DFT results

Crystal & Space group & Case & experiment & Method & Atomic volume [Å^3/atom] \\
\hline
AlInO$_3$ & P6$_3$/mmc & - & - & PBE+D3 & 11 \\
InScZnO4 & R3m & - & - & DFT-LDA & 12 \\
SrCeO3 & P3m1 & -2% biaxial strain in the (0001) plane & - & r2SCAN meta-GGA & 15 \\
C$_2$Ge$_5$Sn & P3m1 & - & - & rev-vdW-DF2 & 18 \\
zincblende aluminum nitride & - & - & AlN (P63mc): volume 10.43 Å³/atom (diffraction) & MACE-MPA-0 (machine-learned potential) & 11 \\
Cd$_5$SeTe$_4$ & Imm2 & - & - & DFT-LDA & 32 \\
chlorine trifluoride & Cmc2$_1$ & - & ClF3 (P21/c): volume 16.09 Å³/atom (diffraction) & PBEsol+D3(BJ) & 15 \\
CaO$_6$Ru$_2$Sr & Amm2 & -2% uniaxial strain parallel to [010] & - & DFT (PBEsol) & 11 \\
zinc telluride & - & under biaxial strain of -0.5% in the (001) plane & unstrained ZnTe (F-43m): volume 28.22 Å³/atom (diffraction) & DFT (PBE) & 29 \\
CoO$_6$Pr$_2$Zr & Fm$\bar{3}$m & - & - & MACE-MPA-0 (machine-learned potential) & 13 \\
BeCu$_3$O$_4$ & P3m1 & - & - & DFT (PBEsol) & 10 \\
beta-silicon nitride & - & under biaxial strain of -1% in the (10$\bar{1}$0) plane & unstrained Si3N4 (P63/m): volume 10.42 Å³/atom (diffraction) & DFT (PBEsol) & 10 \\
half-Heusler titanium cobalt antimonide & F$\bar{4}$3m & +2.4% uniaxial strain parallel to [110] & - & optB88-vdW & 17 \\
In2AlAs3 & Cc & -1% biaxial strain in the (010) plane & - & PET-OMAD-S (machine-learned potential) & 26 \\
SSeTeZn$_3$ & P3m1 & - & - & SevenNet-0 (machine-learned potential) & 24 \\
InAl4N5 & R-3m & -0.75% biaxial strain in the (0001) plane & - & SevenNet-l3i5 (machine-learned potential) & 9 \\
Cd$_2$HgMgTe$_4$ & Cm & - & - & r2SCAN meta-GGA & 35 \\
Hg$_4$S$_2$SeTe & P$\bar{4}$m2 & under biaxial strain of +1.2% in the (110) plane & - & DFT (PBEsol) & 29 \\
AsGe$_2$P$_3$Zn$_2$ & C2 & pressure: 6 GPa & - & MACE-MPA-0 (machine-learned potential) & 20 \\
AlNi$_2$Si & P4/mmm & - & - & MACE-MPA-0 (machine-learned potential) & 11 \\
cubic CsPbF3 & Pm-3m & - & volume 22.12 Å³/atom (diffraction) & DFT (PBE) & 24 \\
C$_2$GeSi$_9$ & P3m1 & - & - & GFN1-xTB (tight binding) & 19 \\
CdSe$_2$Zn & P$\bar{4}$m2 & - & - & optB88-vdW & 27 \\
Mo$_2$S$_3$Te & P3m1 & +1.5% uniaxial strain parallel to [0001] & - & PET-OMAD-S+D3(BJ) (machine-learned potential) & 18 \\
GaN$_3$ScY & P3m1 & - & - & r2SCAN meta-GGA & 12 \\
TiAl2 & Fm-3m & - & TiAl2 (Cmmm): volume 16.09 Å³/atom (diffraction) & DFT (PBE) & 20 \\
Pb$_3$Si$_5$ & R3m & - & - & DFT (PBE) & 28 \\
titania-II & Pbcn & - & TiO2 (P42/mnm): volume 10.39 Å³/atom (300 K, diffraction) & CHGNet 0.3.0 (machine-learned potential) & 11 \\
GaInTe$_3$ & P6$_3$/mmc & - & - & r2SCAN meta-GGA & 32 \\
dhcp aluminum & - & pressure: 1.5 GPa & Al (Fm-3m) at ambient pressure: volume 16.41 Å³/atom (diffraction) & DFT-LDA & 16 \\
Co$_3$Cu$_3$Ni$_4$ & P3m1 & - & - & DFT (PBEsol) & 11 \\
HfO$_2$Pb & R3m & - & - & DFT (PBEsol) & 18 \\